[r²SCAN] Fe2CoRh [P4/mmm]: volume = 12 Å³ per atom
[r2SCAN+U] CrIrSbO6 [P42nm]: volume = 11 Å³ per atom
[r²SCAN] TiFe2Pt8 [C2/m]: volume = 15 Å³ per atom
[r²SCAN] CaIrGe [Pnma]: volume = 19 Å³ per atom
[r2SCAN+rVV10] Cs2PuBr4F2 [C2/m]: volume = 32 Å³ per atom
[r²SCAN] Ca2Te3O8 [P-1]: volume = 16 Å³ per atom
[r²SCAN] ScNiRh2 [P4/mmm]: volume = 14 Å³ per atom
[r2SCAN+rVV10] KNaHfBr6 [P-31c]: volume = 34 Å³ per atom
[r²SCAN] Zr2Pt2AlBi [I-42d]: volume = 21 Å³ per atom
[r²SCAN] Sc4Mo2Ge3C3 [C2/c]: volume = 15 Å³ per atom
[r2SCAN+rVV10] C8H4F4N2O [P-1]: volume = 10 Å³ per atom; vs experiment: volume = 11.01 Å³/atom (296 K, diffraction)
[r²SCAN] Y4AuInO [Cmcm]: volume = 24 Å³ per atom
[r2SCAN+U] MgMnO2 [Pmmn]: volume = 10 Å³ per atom
[r²SCAN] TaNiIrAl [I-4m2]: volume = 14 Å³ per atom
[r²SCAN] Li4CdAl3 [P-4m2]: volume = 16 Å³ per atom
[r2SCAN+rVV10] Tl2SrCuCl5 [Cmc21]: volume = 27 Å³ per atom
[r²SCAN] Ba2PoO4 [I4/mmm]: volume = 19 Å³ per atom
[r²SCAN] TiPd2Al3 [P4/mmm]: volume = 15 Å³ per atom
[r2SCAN+rVV10] C6H16F2N2O6SU [P-1]: volume = 9 Å³ per atom; vs experiment: volume = 9.26 Å³/atom (150 K, diffraction)
[r²SCAN] AuBi [Cmcm]: volume = 24 Å³ per atom
[r²SCAN] Pd2Ag2Ga7 [C2/m]: volume = 16 Å³ per atom
[r²SCAN] Hf2VPd4As4 [Pm]: volume = 17 Å³ per atom
[r²SCAN] Ba6CeO8 [Fm-3m]: volume = 22 Å³ per atom
[r²SCAN] Sc6Ge2Te3Se [C2/m]: volume = 23 Å³ per atom
[r2SCAN+U] Li4Mn(BO3)2 [Pnnm]: volume = 9 Å³ per atom
[r2SCAN+rVV10] Cs2AmCl4 [I4/mmm]: volume = 38 Å³ per atom
[r2SCAN+rVV10] Ba6Se5 [C2/m]: volume = 39 Å³ per atom
[r²SCAN] Gd5O4(TeO3)2I3 [C2/m]: volume = 19 Å³ per atom
[r²SCAN] Au2In2Sn [Cmcm]: volume = 24 Å³ per atom
[r2SCAN+rVV10] K3TlBr4 [I4/mmm]: volume = 35 Å³ per atom
[r²SCAN] Y5RhZn4 [P4/mmm]: volume = 22 Å³ per atom
[r²SCAN] MnFe14Zn [Cmmm]: volume = 12 Å³ per atom